DFT-HSE06 predicts that ZrVSi<sub>2</sub>O<sub>7</sub> (C2) (opposite spins on successive (001) layers) has a theoretical band gap E<sub>g</sub> of 3.0 eV. HSEsol predicts that Hf<sub>2</sub>ZrS<sub>4</sub>Te<sub>2</sub> (P3m1) has a theoretical band gap E<sub>g</sub> of 0.0 eV. LAK predicts that BaScAgSe<sub>3</sub> (P2<sub>1</sub>/m) has a theoretical band gap E<sub>g</sub> of 1.1 eV. DFT-HSE06 gives Ba<sub>2</sub>TiOS<sub>3</sub> (Immm) (in the Ba<sub>2</sub>HfOS<sub>3</sub> lattice) a theoretical band gap E<sub>g</sub> of 1.8 eV. DFT-r2SCAN predicts that Al<sub>3</sub>GaP<sub>4</sub>S<sub>12</sub>Se<sub>4</sub> (P1) (+1% (001) biaxial strain) has a theoretical band gap E<sub>g</sub> of 2.4 eV. SOGGA gives PdGa<sub>6</sub> (P4/mmm) a theoretical band gap E<sub>g</sub> of 0.0 eV. evGW@r2SCAN gives ScGaO<sub>3</sub> (Pmn2<sub>1</sub>) a theoretical band gap E<sub>g</sub> of 6.0 eV. DFT (LDA) predicts that MgAsP (Pna2<sub>1</sub>) has a theoretical band gap E<sub>g</sub> of 1.1 eV. DFT-HSE06 gives Hf<sub>2</sub>CoCu<sub>3</sub>Al<sub>2</sub> (P3m1) a theoretical band gap E<sub>g</sub> of 0.0 eV. DFT-HSE06 gives Cu3Co4Ru (Cm) (on the lattice of Rh3Co4Ru) a theoretical band gap E<sub>g</sub> of 0.0 eV. BEEF-vdW gives LaAuInGa<sub>2</sub> (Imm2) a theoretical band gap E<sub>g</sub> of 0.0 eV. In the lab, unstrained InF3 (R-3c) shows a band gap of 8.2 eV. PBE0 predicts that InF<sub>3</sub> (Pm-3m) (in the ScF<sub>3</sub> lattice) has a theoretical band gap E<sub>g</sub> of 7.3 eV. DFT (LDA) gives Mn<sub>3</sub>ZnC<sub>2</sub> (P6<sub>3</sub>/mmc) (spin-polarized, FM) a theoretical band gap E<sub>g</sub> of 0.0 eV. DFT-HSE06 gives CrHfF<sub>6</sub> (I4/mmm) (spin-polarized, FM) a theoretical band gap E<sub>g</sub> of 3.8 eV. TASK gives Sn<sub>3</sub>TaTeSe<sub>7</sub> (Pm) a theoretical band gap E<sub>g</sub> of 0.0 eV. Experiment gives unstrained Ag (phase not stated) a band gap of 0 eV (a metal, no gap). DFT-HSE06 gives body-centered cubic Ag (uniaxial strain ∥ [001]: +3.6%, transverse dimensions constant) a theoretical band gap E<sub>g</sub> of 0.0 eV. In the lab, unstrained AgAlO2 (Pna21) shows a band gap of 2.95 eV (powder). DD-r2SCANH gives 2H-AgAlO<sub>2</sub> (biaxially strained by +2.4% in the (11-20) plane, cell otherwise fixed) a theoretical band gap E<sub>g</sub> of 3.0 eV. DFT-HSE06 predicts that IrPtCo<sub>3</sub>Al<sub>5</sub> (P4mm) has a theoretical band gap E<sub>g</sub> of 0.0 eV. DFT-r2SCAN gives Zr4CuIn3 (P4/mmm) a theoretical band gap E<sub>g</sub> of 0.0 eV. DFT-PBEsol gives Mg<sub>7</sub>S<sub>5</sub>Se<sub>2</sub> (R-3m) a theoretical band gap E<sub>g</sub> of 1.9 eV. HSE12 predicts that Sn<sub>3</sub>S<sub>2</sub>Se<sub>2</sub>Te<sub>2</sub> (P3m1) has a theoretical band gap E<sub>g</sub> of 0.0 eV. GFN1-xTB (tight binding) gives GeSiC<sub>2</sub> (R3m) (at 3 GPa) a theoretical band gap E<sub>g</sub> of 0.0 eV. optPBE-vdW predicts that PdPt (Amm2) (in the NiPt lattice) has a theoretical band gap E<sub>g</sub> of 0.0 eV. DFT-PBEsol gives Co<sub>10</sub>NiPtAl<sub>4</sub> (Imm2) (-3% strain applied along the [100] axis) a theoretical band gap E<sub>g</sub> of 0.0 eV. DFT-r2SCAN predicts that Sc2Cr2CSi2 (C2/m) (+3% uniaxial strain along [001], other dimensions held) has a theoretical band gap E<sub>g</sub> of 0.0 eV. r2SCAN+rVV10 predicts that ZrNbCAs (P-3m1) (P-3m1 order with 15% unlike pairs) has a theoretical band gap E<sub>g</sub> of 0.0 eV. DD-PBE0 gives Sr<sub>2</sub>TeI<sub>2</sub> (R-3m) a theoretical band gap E<sub>g</sub> of 4.2 eV. DFT (LDA) gives C<sub>3</sub>H<sub>5</sub>N<sub>9</sub> (P-1) (biaxially strained by +3% in the (001) plane, cell otherwise fixed) a theoretical band gap E<sub>g</sub> of 3.3 eV. r2SCAN+D3(BJ) predicts that MgZnAl4Se8 (R3m) has a theoretical band gap E<sub>g</sub> of 1.4 eV. DFT-PBEsol predicts that SrEu<sub>4</sub>Mg (P4/mmm) has a theoretical band gap E<sub>g</sub> of 0.0 eV. Experiment gives P (bulk phosphorene (black phosphorus)) at ambient pressure a band gap of 0.3 eV (298 K, bulk). HSE06+D3 predicts that P (R-3m) (at 4 GPa) has a theoretical band gap E<sub>g</sub> of 1.6 eV. DFT (LDA) predicts that Sn<sub>6</sub>Te<sub>5</sub>Se (C2/m) has a theoretical band gap E<sub>g</sub> of 0.0 eV.